Calculated properties

3R-LaCuO2, +2% uniaxial deformation along [11-20] by WC => atomic volume 17.9 Å³ per atom [experiment: unstrained LaCuO2 (R-3m): volume = 18.10 Å³/atom (diffraction)]
ZnSnPAs (space group No. 160) by GGA-PBEsol => atomic volume 23.6 Å³ per atom
ZrMo2C (space group No. 65) by r²SCAN => atomic volume 15.0 Å³ per atom
YNi2Si2 (space group I4/mmm) by LDA => atomic volume 14.1 Å³ per atom [experiment: volume = 14.97 Å³/atom (diffraction)]
Al3P2Sb (space group No. 115) by r²SCAN => atomic volume 23.2 Å³ per atom
HfTaTi2N4 (space group No. 65) by TM => atomic volume 10.3 Å³ per atom
TaMo6 (space group No. 166) by GGA-PBEsol => atomic volume 15.6 Å³ per atom
InGa2SbAs2 (space group Cm) by LDA => atomic volume 25.6 Å³ per atom
CsScO2 (space group P4/nmm) by LDA => atomic volume 17.9 Å³ per atom
Al4SeS3H4 (space group P1) by HSE06+D3(BJ) => atomic volume 18.8 Å³ per atom
chalcopyrite-type zinc germanium phosphide, (001) plane strained biaxially by +1.2% by r²SCAN => atomic volume 20.1 Å³ per atom [experiment: unstrained ZnGeP2 (I-42d): volume = 20.05 Å³/atom (diffraction)]
Hf2Sn (space group No. 139) by MACE-MPA-0 (machine-learned potential) => atomic volume 21.6 Å³ per atom
Rb2Au2Se3S (space group No. 38) by HSE => atomic volume 29.9 Å³ per atom
tin selenide (SnSe) (space group No. 11), at p = 1.5 GPa by PET-MAD-S 1.6 (machine-learned potential) => atomic volume 28.6 Å³ per atom [experiment: SnSe (Fm-3m) at ambient pressure: volume = 27.27 Å³/atom (diffraction)]
WIrTiAl (space group No. 216) by GGA-PBEsol => atomic volume 14.8 Å³ per atom
germylsodium (NaGeH3) (space group No. 160) by r²SCAN => atomic volume 16.4 Å³ per atom
Ca3GaO (space group No. 221) by MACE-MPA-0 (machine-learned potential) => atomic volume 22.2 Å³ per atom
BaHOCl (space group No. 186) by GGA-PBEsol => atomic volume 21.2 Å³ per atom
SrAlInSnO6 (space group No. 146) by HSE => atomic volume 12.2 Å³ per atom
InAl3BiAs3 (space group No. 6) by r²SCAN => atomic volume 26.3 Å³ per atom
Heusler ScCu2Al by LDA => atomic volume 13.9 Å³ per atom
SnSi4Ge2C (space group No. 8) by GGA-PBEsol => atomic volume 19.0 Å³ per atom
BaAlAu2Zn (space group No. 119) by r²SCAN => atomic volume 23.1 Å³ per atom
Ti2NbGe6 (space group C222) by r2SCAN+SOC => atomic volume 15.9 Å³ per atom
BaCu2Sn (space group No. 166) by SevenNet-0 (machine-learned potential) => atomic volume 25.2 Å³ per atom
AgHg2InSe4 (space group No. 121), (001) plane strained biaxially by -1% by GGA-PBEsol => atomic volume 27.9 Å³ per atom
copper(I) dicyanamide (CuC2N3) (space group No. 63) by rVV10 => atomic volume 13.3 Å³ per atom
Na2MgHgF6 (space group No. 146) by GGA-PBEsol => atomic volume 13.4 Å³ per atom
La2Cu2SbP (space group P-6m2) by r²SCAN => atomic volume 22.5 Å³ per atom
blue gold (AuIn2), +0.8% uniaxial deformation along [111] by r²SCAN => atomic volume 23.7 Å³ per atom [experiment: unstrained AuIn2 (Fm-3m): volume = 22.91 Å³/atom (diffraction)]
ordered Sn0.5Ge0.125Si0.375 (space group No. 160) by HISS => atomic volume 27.1 Å³ per atom
MgZnO2 (space group P-6m2), +3% biaxial strain in the (10-10) plane by rigid-ion Morse (force field) => atomic volume 11.2 Å³ per atom